Calculated properties

With hybrid DFT (HSE06), we obtain for B$_2$O$_6$RbSb (Cc) an optical dielectric constant of 2.81, a refractive index of 1.68, a Δn of 0.085, a normal-incidence reflectivity from ε$_∞$ of 0.064 and an optical polarizability of 11.5 Å³ per formula unit.

With hybrid DFT (HSE06), we obtain for CrF$_7$Rb$_3$ (P4/mbm) an optical dielectric constant of 2.19, a refractive index of 1.48, a Δn of 0.024, a normal-incidence reflectivity from ε$_∞$ of 0.037 and an optical polarizability of 12.8 Å³ per formula unit.

With r²SCAN and r²SCAN+rVV10, we obtain for PdPt$_3$S$_8$ (R$\bar{3}$m) an optical dielectric constant of 12.7, an ionic permittivity of 1.06, a refractive index of 3.56, a Δn of 1.225, a normal-incidence reflectivity from ε$_∞$ of 0.316 and an optical polarizability of 45.1 Å³ per formula unit.

Calculations on BaI$_4$O$_{12}$Pd (P1) with DFT (r2SCAN) yield an optical dielectric constant of 3.88, an ionic permittivity of 4.71, a refractive index of 1.97, a Δn of 0.317, a normal-incidence reflectivity from ε$_∞$ of 0.107 and an optical polarizability of 35.6 Å³ per formula unit.

With hybrid DFT (HSE06), we obtain for SSeW (P$\bar{6}$m2) an optical dielectric constant of 10.9, a refractive index of 3.30, a Δn of 1.298, a normal-incidence reflectivity from ε$_∞$ of 0.286 and an optical polarizability of 10.6 Å³ per formula unit.

Calculations on BaMg$_2$O$_8$V$_2$ (I4$_1$/acd) with hybrid DFT (HSE06) yield an optical dielectric constant of 3.49, a refractive index of 1.87, a Δn of 0.048, a normal-incidence reflectivity from ε$_∞$ of 0.092 and an optical polarizability of 17.6 Å³ per formula unit.

With DFT (r2SCAN), we obtain for Ca$_6$FNSi$_2$ (Fm$\bar{3}$m) (remark: has imaginary modes) an optical dielectric constant of 13.8, a refractive index of 3.71, a Δn of 0.000, a normal-incidence reflectivity from ε$_∞$ of 0.331, an optical polarizability of 41.8 Å³ per formula unit and a wavenumber of the highest-lying longitudinal polar phonon of 494 cm^-1.

Calculations on Fe$_2$H$_3$KMo$_2$O$_{10}$ (C2/m) with r²SCAN+U and HSE06 (remark: has imaginary modes) yield an optical dielectric constant of 3.28, a refractive index of 1.81, a Δn of 0.103, a normal-incidence reflectivity from ε$_∞$ of 0.083, an optical polarizability of 23.0 Å³ per formula unit and a wavenumber of the highest-lying longitudinal polar phonon of 3585 cm^-1.

With r²SCAN and HSE06, we obtain for BrEuH (P4/nmm) an optical dielectric constant of 4.28, an ionic permittivity of 5.18, a refractive index of 2.07, a Δn of 0.018, a normal-incidence reflectivity from ε$_∞$ of 0.121 and an optical polarizability of 7.76 Å³ per formula unit.

With r²SCAN and r²SCAN+rVV10, we obtain for La5AgSe8 (I-4) an optical dielectric constant of 8.55, a refractive index of 2.92, a Δn of 0.029, a normal-incidence reflectivity from ε$_∞$ of 0.240, an optical polarizability of 62.8 Å³ per formula unit and a wavenumber of the highest-lying longitudinal polar phonon of 209 cm^-1.

Calculations on AgBi$_5$S$_8$ (F$\bar{4}$3m) with hybrid DFT (HSE06) yield an optical dielectric constant of 8.99, a refractive index of 3.00, a Δn of 0.000, a normal-incidence reflectivity from ε$_∞$ of 0.250 and an optical polarizability of 67.0 Å³ per formula unit.

Calculations on α-P$_2$Zn (P4$_3$2$_1$2) with hybrid DFT (HSE06) yield an optical dielectric constant of 8.29, a refractive index of 2.88, a Δn of 0.117, a normal-incidence reflectivity from ε$_∞$ of 0.235 and an optical polarizability of 9.97 Å³ per formula unit. As measured, P2Zn (P43212) has a refractive index of 3.115 (single crystal, at 632.8 nm, along c, 293 K).

Calculations on BaRhSbO6 (P312) with hybrid DFT (HSE06) yield an optical dielectric constant of 4.67, a refractive index of 2.16, a Δn of 0.441, a normal-incidence reflectivity from ε$_∞$ of 0.135 and an optical polarizability of 18.2 Å³ per formula unit.

Calculations on KMgP3O9 (P-6c2) with DFT (r2SCAN) yield an optical dielectric constant of 2.34, an ionic permittivity of 2.82, a refractive index of 1.53, a Δn of 0.013, a normal-incidence reflectivity from ε$_∞$ of 0.044 and an optical polarizability of 13.8 Å³ per formula unit.

Calculations on F$_9$Ga$_2$In (P321) with hybrid DFT (HSE06) yield an optical dielectric constant of 2.16, a refractive index of 1.47, a Δn of 0.023, a normal-incidence reflectivity from ε$_∞$ of 0.036 and an optical polarizability of 10.1 Å³ per formula unit.

Calculations on NaPdPS4 (I4/mcm) with DFT (r2SCAN) yield an optical dielectric constant of 5.18, an ionic permittivity of 2.88, a refractive index of 2.28, a Δn of 0.841, a normal-incidence reflectivity from ε$_∞$ of 0.152 and an optical polarizability of 23.2 Å³ per formula unit.

Calculations on aluminate sodalite Al$_6$O$_{12}$SSr$_4$ with hybrid DFT (HSE06) yield an optical dielectric constant of 2.59, a refractive index of 1.61, a Δn of 0.000, a normal-incidence reflectivity from ε$_∞$ of 0.054 and an optical polarizability of 32.9 Å³ per formula unit.

Calculations on Cu$_2$Mg$_3$O$_{12}$P$_3$ (C2/c) with r²SCAN and HSE06 yield an optical dielectric constant of 2.89, an ionic permittivity of 3.57, a refractive index of 1.70, a Δn of 0.066, a normal-incidence reflectivity from ε$_∞$ of 0.067 and an optical polarizability of 20.0 Å³ per formula unit.

Calculations on Cs2RuO4 (Pnma) with r²SCAN and HSE06 yield an optical dielectric constant of 2.88, a refractive index of 1.70, a Δn of 0.020, a normal-incidence reflectivity from ε$_∞$ of 0.067, an optical polarizability of 14.6 Å³ per formula unit and a wavenumber of the highest-lying longitudinal polar phonon of 847 cm^-1.

With hybrid DFT (HSE06), we obtain for CuS$_2$Sc (P2/m) an optical dielectric constant of 7.60, a refractive index of 2.76, a Δn of 0.079, a normal-incidence reflectivity from ε$_∞$ of 0.219 and an optical polarizability of 11.9 Å³ per formula unit.

Calculations on CuO$_6$PtSr$_3$ (C2/c) with r²SCAN and HSE06 yield an optical dielectric constant of 4.19, an ionic permittivity of 7.01, a refractive index of 2.05, a Δn of 0.205, a normal-incidence reflectivity from ε$_∞$ of 0.118 and an optical polarizability of 18.7 Å³ per formula unit.

Calculations on As$_2$FeInO$_8$ (I$\bar{4}$m2) with hybrid DFT (HSE06) yield an optical dielectric constant of 4.10, a refractive index of 2.03, a Δn of 0.167, a normal-incidence reflectivity from ε$_∞$ of 0.115 and an optical polarizability of 16.7 Å³ per formula unit.

Calculations on In$_2$S$_8$Zn$_5$ (I$\bar{4}$m2) with DFT (r2SCAN) yield an optical dielectric constant of 5.56, an ionic permittivity of 3.79, a refractive index of 2.36, a Δn of 0.005, a normal-incidence reflectivity from ε$_∞$ of 0.164 and an optical polarizability of 46.7 Å³ per formula unit.

Calculations on AlO$_3$Y (R$\bar{3}$c) with hybrid DFT (HSE06) yield an optical dielectric constant of 3.81, a refractive index of 1.95, a Δn of 0.040, a normal-incidence reflectivity from ε$_∞$ of 0.104 and an optical polarizability of 5.82 Å³ per formula unit. As measured, AlO3Y (Pnma) has a size of the birefringence of 0.017 (single crystal, at 589 nm). As measured, AlO3Y (orthorhombic distorted perovskite (Pbnm), Pnma) has an electronic permittivity of 3.625 (single crystal, along b, 300 K, spectroscopic ellipsometry). As measured, AlO3Y (perovskite) has a refractive index of 1.94 (emission peak 347 nm).

With DFT (r2SCAN), we obtain for dolomite-type SrSn(BO3)2 (R-3) an optical dielectric constant of 3.01, an ionic permittivity of 5.90, a refractive index of 1.74, a Δn of 0.118, a normal-incidence reflectivity from ε$_∞$ of 0.072 and an optical polarizability of 11.4 Å³ per formula unit.

With hybrid DFT (HSE06), we obtain for CaHI (P4/nmm) an optical dielectric constant of 4.13, a refractive index of 2.03, a Δn of 0.043, a normal-incidence reflectivity from ε$_∞$ of 0.116 and an optical polarizability of 8.56 Å³ per formula unit.

With r²SCAN and HSE06, we obtain for Pr2Fe2O3S2 (I4/mmm) an optical dielectric constant of 5.58, an ionic permittivity of 18.5, a refractive index of 2.36, a Δn of 0.150, a normal-incidence reflectivity from ε$_∞$ of 0.164 and an optical polarizability of 20.8 Å³ per formula unit.

Calculations on Ruddlesden–Popper Ca$_3$Mn$_2$O$_7$ (Cmc2$_1$) with r²SCAN+U and PBEsol+U yield an optical dielectric constant of 7.13, an ionic permittivity of 18.0, a refractive index of 2.67, a Δn of 0.235, a normal-incidence reflectivity from ε$_∞$ of 0.207 and an optical polarizability of 21.3 Å³ per formula unit.

Calculations on FeLiO$_7$P$_2$ (P2$_1$) with r²SCAN+U and HSE06 yield an optical dielectric constant of 2.89, an ionic permittivity of 4.75, a refractive index of 1.70, a Δn of 0.062, a normal-incidence reflectivity from ε$_∞$ of 0.067 and an optical polarizability of 11.9 Å³ per formula unit.

With DFT (r2SCAN), we obtain for LaGeBO5 (P31) an optical dielectric constant of 3.45, an ionic permittivity of 8.00, a refractive index of 1.86, a Δn of 0.031, a normal-incidence reflectivity from ε$_∞$ of 0.090 and an optical polarizability of 10.5 Å³ per formula unit. In experiments on LaGeBO5 (phase not stated), the refractive index is 1.8201 (single crystal, at 589.3 nm, in the basal plane, 296 K, undoped).

With r²SCAN and r²SCAN+rVV10, we obtain for Ag$_2$MgSnTe$_4$ (I$\bar{4}$2m) an optical dielectric constant of 9.54, an ionic permittivity of 1.93, a refractive index of 3.09, a Δn of 0.170, a normal-incidence reflectivity from ε$_∞$ of 0.261 and an optical polarizability of 46.7 Å³ per formula unit.

Calculations on Bi$_2$IO$_4$Y (P4/mmm) with hybrid DFT (HSE06) yield an optical dielectric constant of 5.67, a refractive index of 2.38, a Δn of 0.185, a normal-incidence reflectivity from ε$_∞$ of 0.167 and an optical polarizability of 21.5 Å³ per formula unit.